{"compound": "Al6P4SbAs", "space_group": "Cm, monoclinic", "method": "PBEsol", "calculated energy band gap [eV]": 0.99}
{"compound": "AsP", "space_group": "C2", "system": "sheet, 1 layer", "method": "r2SCAN+D3(BJ)", "calculated energy band gap [eV]": 0.83, "lab value": "bulk AsP (alloy, Cmce): band gap 0.23 eV (FTIR absorption)"}
{"compound": "Li3Ag", "space_group": "Fm-3m, cubic", "method": "AM05", "calculated energy band gap [eV]": 0.00}
{"compound": "NaLaTe2", "space_group": "R-3m, rhombohedral", "system": "(10-10) slab, 5.3 Å film", "method": "HSE06@PBE", "calculated energy band gap [eV]": 1.70}
{"compound": "Zr3SnO8", "space_group": "R-3, rhombohedral", "method": "r2SCAN+rVV10", "calculated energy band gap [eV]": 3.84}
{"compound": "SnWO5", "space_group": "Cm, monoclinic", "method": "HSE06@PBE", "calculated energy band gap [eV]": 4.03}
{"compound": "GaP", "method": "PBEsol", "calculated energy band gap [eV]": 1.46, "lab value": "band gap 2.25 eV (p-type)"}
{"compound": "GaTeCl", "space_group": "Pnnm, orthorhombic", "method": "PBE0@PBE", "calculated energy band gap [eV]": 3.59}
{"compound": "PdNiSn2", "space_group": "Pmn21, orthorhombic", "system": "(100) slab, 5.8 Å film", "method": "PBEsol", "calculated energy band gap [eV]": 0.00}
{"compound": "CsLuS2", "space_group": "P63/mmc, hexagonal", "system": "(11-20) slab, 3.9 Å film", "method": "HSE06@PBE", "calculated energy band gap [eV]": 4.03}
{"compound": "K4HgAsP", "space_group": "R3m", "method": "PBEsol", "calculated energy band gap [eV]": 0.85}
{"compound": "TaMo", "system": "(010) film, about 9 Å thick ({110} on the underlying cubic axes), with W for the outermost Ta", "method": "PBE", "calculated energy band gap [eV]": 0.00}
{"compound": "Zr4AuP", "space_group": "P4/mcc", "system": "(101) surface, 4.1 Å film", "method": "PBEsol", "calculated energy band gap [eV]": 0.00}
{"compound": "W2MoS6", "space_group": "Cm, monoclinic", "system": "2D form, 1 layer", "method": "HSE06@PBE", "calculated energy band gap [eV]": 2.29}
{"compound": "zinc-blende Si0.5Ge0.5", "system": "(110) slab, 5.9 Å film, hydrogen-capped", "method": "HSE06@PBE", "calculated energy band gap [eV]": 2.16, "lab value": "Si0.5Ge0.5 (alloy, amorphous): optical gap 1.43 eV (film, hydrogenated a-Si,Ge:H, about 50 at.% Ge, magnetron sputtered, Tauc plot)"}
{"compound": "CsCl-type CsI", "space_group": "Pm-3m", "system": "(110) surface, 9.6 Å film", "method": "PBE0@PBE", "calculated energy band gap [eV]": 5.05, "lab value": "CsI (Pm-3m): band gap 6.0 eV (approximate, undoped)"}
{"compound": "AgCuS", "space_group": "Cmcm, orthorhombic", "method": "PBEsol", "remark": "doubtful: the gap is so narrow that the bands may be crossed or inverted", "calculated energy band gap [eV]": 0.12, "lab value": "AgCuS (room-temperature orthorhombic (beta), Cmc21): band gap 0.9 eV (optical diffuse reflectance)"}
{"compound": "PtPd3Si2Ge2", "space_group": "Cmc21, orthorhombic", "method": "PBE", "calculated energy band gap [eV]": 0.00}
{"compound": "ordered TlAl0.5In0.5Se2", "space_group": "I-42m, tetragonal", "method": "PW91", "calculated energy band gap [eV]": 0.51}
{"compound": "Zr2N2O", "space_group": "Pnma", "method": "PBEsol", "calculated energy band gap [eV]": 0.00}
{"compound": "AsF5", "space_group": "I4/m, tetragonal", "method": "LDA", "calculated energy band gap [eV]": 3.54}
{"compound": "LaPd2Ge2", "space_group": "I4/mmm, tetragonal", "system": "(100) slab, 4.3 Å film", "method": "PBEsol", "calculated energy band gap [eV]": 0.00, "lab value": "bulk LaPd2Ge2 (I4/mmm): band gap 0 eV (a metal, no gap)"}
{"compound": "Pb3SnI8", "space_group": "P2/m, monoclinic", "system": "2D form, 2 layers", "method": "r2SCAN+D3(BJ)", "calculated energy band gap [eV]": 2.49}
{"compound": "beta-TaNO", "system": "(001) slab, 7.7 Å film", "method": "HSE06@PBE", "calculated energy band gap [eV]": 3.17, "lab value": "bulk TaNO (P21/c): band gap 2.4 eV (powder, metal-loaded photocatalyst)"}
{"compound": "CsCl-type SiRu", "space_group": "Pm-3m, cubic", "system": "(110) slab, 6.2 Å film", "method": "RPBE", "calculated energy band gap [eV]": 0.00, "lab value": "bulk SiRu (P213): band gap 0.31 eV (activated resistivity)"}
{"compound": "SC16 GaAs", "system": "(001) slab, 10.6 Å film", "method": "PBE", "calculated energy band gap [eV]": 0.55, "lab value": "bulk GaAs (zincblende, F-43m): band gap 1.42 eV (298 K)"}
{"compound": "In2AlAs3", "space_group": "I-4m2, tetragonal", "system": "(100) slab, 4.2 Å film", "method": "HSE06@PBE", "calculated energy band gap [eV]": 2.23}
{"compound": "KAlMo2O8", "space_group": "P-3m1, trigonal", "method": "HSE06@PBE", "calculated energy band gap [eV]": 5.67}
{"compound": "Nb2O5", "space_group": "Pmmn, orthorhombic", "method": "LDA", "calculated energy band gap [eV]": 1.99, "lab value": "Nb2O5 (phase not stated): band gap 3.4 eV (n-type)"}
{"compound": "BN", "space_group": "P-6m2, hexagonal", "method": "HSE06@PBE", "calculated energy band gap [eV]": 5.68, "lab value": "optical gap 6.04 eV (deep-UV cryogenic micro-photoluminescence of the exciton)"}
{"compound": "NaBiSSe", "space_group": "R3m", "system": "(11-20) surface, 8.3 Å film", "method": "PBEsol", "calculated energy band gap [eV]": 1.69}
{"compound": "SnPtS2Se2", "space_group": "C2/m", "system": "sheet, 1 layer", "method": "LDA", "calculated energy band gap [eV]": 0.70}